Computed values

Q: What does r2SCAN+U give for ZnFeRhO4 (Imma)?
A: The E_form is -1.48 eV atom⁻¹.

Q: What does r2SCAN give for Sc2Mg2Pt3 (R-3m)?
A: The E_form is -1.07 eV atom⁻¹.

Q: What does r2SCAN+rVV10 give for RbCa2NpBr8 (P2/m)?
A: The E_form is -2.07 eV atom⁻¹.

Task: estimate the r2SCAN+rVV10 result for cesium silver lanthanum bromide (CsAg2LaBr6) (C2/m).
Answer: E_form -1.43 eV atom⁻¹

Task: estimate the r2SCAN+rVV10 result for K2CaPbCl6 (P21/c).
Answer: E_form -2.20 eV atom⁻¹

Task: estimate the r2SCAN result for MgCo2Ga2 (P4/mbm).
Answer: E_form -0.10 eV atom⁻¹

Task: estimate the r2SCAN result for ZrTi5Rh6 (Cmmm).
Answer: E_form -0.80 eV atom⁻¹

Q: What does r2SCAN give for intermetallic Mg2Pt2Zn (Immm)?
A: The E_form is -0.78 eV atom⁻¹.

Q: What does r2SCAN give for yttrium magnesium sulfide (Y2MgS4) (Cmc21)?
A: The E_form is -2.18 eV atom⁻¹.

Q: What does r2SCAN give for Nd3EuO4Cl4 (Pmm2)?
A: The E_form is -3.26 eV atom⁻¹.

Q: What does r2SCAN give for SrAu2Zn3 (P6/mmm)?
A: The E_form is -0.46 eV atom⁻¹.

Task: estimate the r2SCAN+U result for NH4FeBP2O8(OH) (P21/c).
Answer: E_form -1.81 eV atom⁻¹

Task: estimate the r2SCAN result for K2Li2GeO4 (P-1).
Answer: E_form -2.00 eV atom⁻¹

Q: What does r2SCAN+rVV10 give for C10H13Br2N (Fdd2)?
A: The E_form is -0.07 eV atom⁻¹.

Q: What does r2SCAN give for intermetallic V6Au (R-3)?
A: The E_form is -0.06 eV atom⁻¹.

Task: estimate the r2SCAN+rVV10 result for K2AuAlCl6 (C2).
Answer: E_form -1.75 eV atom⁻¹

Task: estimate the r2SCAN+rVV10 result for CeBr2Cl (Cmcm).
Answer: E_form -2.36 eV atom⁻¹

Q: What does r2SCAN give for cesium mercury zinc fluoride (Cs2Hg3ZnF12) (R-3m)?
A: The E_form is -1.95 eV atom⁻¹.

Task: estimate the r2SCAN+U result for barium nickel cobalt chloride (BaNiCo2Cl8) (P-3).
Answer: E_form -1.47 eV atom⁻¹

Task: estimate the r2SCAN result for intermetallic Nb3WMo4 (P4/mmm).
Answer: E_form -0.12 eV atom⁻¹

Task: estimate the r2SCAN result for intermetallic Ti4Ir5Cu (P4/mmm).
Answer: E_form -0.78 eV atom⁻¹

Task: estimate the r2SCAN+rVV10 result for C8H2CrN2O5 (C2/c).
Answer: E_form -0.30 eV atom⁻¹

Task: estimate the r2SCAN result for Sc4Mn2In3C3 (C2/c).
Answer: E_form -0.49 eV atom⁻¹

Q: What does r2SCAN give for intermetallic Sr2Pd4Ga3 (Cmce)?
A: The E_form is -0.72 eV atom⁻¹.

Q: What does r2SCAN give for intermetallic YAu6Ga2 (C2/m)?
A: The E_form is -0.36 eV atom⁻¹.

Task: estimate the r2SCAN result for SrPd4CuSb2 (R-3m).
Answer: E_form -0.52 eV atom⁻¹

Task: estimate the r2SCAN+U result for barium aluminum uranium oxide (Ba2AlUO6) (Fm-3m).
Answer: E_form -3.44 eV atom⁻¹

Task: estimate the r2SCAN result for intermetallic V2Pd6Au (Fmmm).
Answer: E_form -0.24 eV atom⁻¹

Task: estimate the r2SCAN result for calcium palladium fluoride (CaPdF5) (Immm).
Answer: E_form -2.61 eV atom⁻¹

Q: What does r2SCAN give for potassium palladium fluoride (K2PdF6) (P-3m1)?
A: The E_form is -2.33 eV atom⁻¹.
Experimentally, it has a formation enthalpy of -2040 kJ/mol (at 298 K, by solution calorimetry).

Task: estimate the r2SCAN+U result for barium lanthanum plutonium oxide (Ba2LaPuO6) (P21/c).
Answer: E_form -3.34 eV atom⁻¹

Task: estimate the r2SCAN+U+rVV10 result for FeCr2O8(NO2) (C2/m).
Answer: E_form -1.20 eV atom⁻¹